| Compound | Symmetry | Case | Theory | Remark | Result | observed |
|---|---|---|---|---|---|---|
| monoclinic Cr3Te4 | C2/m | - | MACE-MPA-0 (machine-learned potential) | - | volume 25 Å³/atom | - |
| β-TeO3 | - | -3% (0001) biaxial strain | DFT-PBEsol | without LO-TO splitting | top optical phonon 804 cm-1 | - |
| CdCl2-type CoCl2 | - | -0.8% strain applied along the [11-20] axis | vdW-DF-cx | - | largest spin moment on one atom 2.452 μB; energy relative to the unstrained cell 0.075 meV/atom; uniaxial stress, positive in tension -0.184 GPa | unstrained CoCl2 (rhombohedral, R-3m): ordered moment 3.1 μB (for Co, neutron diffraction) |
| trigonal SnMnBa2O6 | P-3m1 | +1% strain along [0001], no Poisson relaxation | DFT-PBE | - | largest spin moment on one atom 2.768 μB; energy relative to the unstrained cell 0.866 meV/atom; uniaxial stress, positive in tension 2.039 GPa | - |
| HfZr3O8 | I-42m | +0.75% biaxial strain in the (110) plane | DFT-r2SCAN | - | mean electron mass 0.87 m_e | - |
| orthorhombic ordered AlAs0.75Sb0.25 | Amm2 | - | PET-OMat-S (machine-learned potential) | without LO-TO splitting | top optical phonon 364 cm-1 | - |
| tetragonal Lu2LiNaO4 | I-4m2 | - | AM05 | - | volume 12 Å³/atom | - |
| TaW3 | Fm-3m | - | revPBE | - | density of states within about 0.2 eV of the Fermi level 0.396 states/eV per atom; mean Fermi velocity 7.470 10⁵ m/s | - |
| monoclinic ordered W0.5Mo0.5Se2 | C2/m | -1.5% strain applied along the [010] axis | PBE+D3(BJ) | - | theoretical smallest direct gap 1.168 eV | unstrained W0.5Mo0.5Se2 (alloy, P63/mmc): smallest direct gap 1.56 eV (optical absorption at room temperature) |
| tetragonal ordered CdS0.5Te0.5 | P4/mmm | - | DFT-r2SCAN | - | density of states within about 0.2 eV of the Fermi level 0.136 states/eV per atom | - |
| AlB2-type TaB2 | P6/mmm | - | rSCAN | - | density of states within about 0.2 eV of the Fermi level 0.323 states/eV per atom; mean Fermi velocity 9.042 10⁵ m/s | - |
| beta-AuMn | - | -1.5% (111) biaxial strain | WC | - | theoretical band gap 0.0 eV | unstrained AuMn (phase not stated): band gap 0 eV (metallic, no gap) |